Simulation summary

When silver aluminate in P63/mmc, no. 194 (+1.5% equibiaxial strain in (11-20)) is calculated with M06-2X, the calculated Eg is 6.27 eV. Experiment gives unstrained AgAlO2 (Pna21) a band gap of 2.95 eV (powder). We ran DFT (r2SCAN) on Ta5Pt in Cmmm, no. 65 and found that its calculated Eg is 0.00 eV.